With r²SCAN+rVV10, we obtain for the neutral Ni self-interstitial (Ni_i) in tetragonal MnNi5P (space group #123) (relative to the pure elements, supercell of 28 atoms) (remark: doubtful) an E_f of 0.98 eV.

With PET-OMAD-S (machine-learned potential), we obtain for neutral antisite Sn on the Ge sublattice (Sn_Ge) (site 4 of 4) in orthorhombic SnSi3Ge4 (space group #42) (relative to the pure elements, supercell of 32 atoms) an E_f of 0.43 eV.

With rVV10, we obtain for tetragonal Nb8Se3S (space group #107) a bulk modulus B_0 of 78 GPa.

Calculations on a neutral Pt monovacancy (V_Pt) in orthorhombic La2RhPtZn4 (space group #38) (relative to the pure elements, supercell of 32 atoms) with r²SCAN+SOC (remark: doubtful: it includes the strain energy of another functional's geometry) yield an E_f of 2.08 eV.

With DFT-PBEsol, we obtain for a neutral Ga vacancy in HfV2Ga4 (space group I4/mmm) (28-atom cell) a density of states N(E) averaged over approximately E_F ± 0.4 eV of 0.584 states/eV per atom.

Calculations on B substituting for C (site 2 of 2) in HfNb2Ti3C6 (space group C2/m) (1 in 18) with DFT (LDA) yield a density of states N(E) averaged over approximately E_F ± 0.4 eV of 0.276 states/eV per atom.

With HSE12s, we obtain for a tetragonal LaScZn2(110) slab (space group #123) (t_film = 9.7 Å) (remark: doubtful) a density of states N(E) averaged over approximately E_F ± 0.2 eV of 0.829 states/eV per atom.

When CoSn2 (I4/mcm) is measured, the volume is 18.42 Å³/atom (diffraction). With DFT (LDA), we obtain for tetragonal CoSn2 (space group #140) a volume per atom of 17.3 Å^3/atom.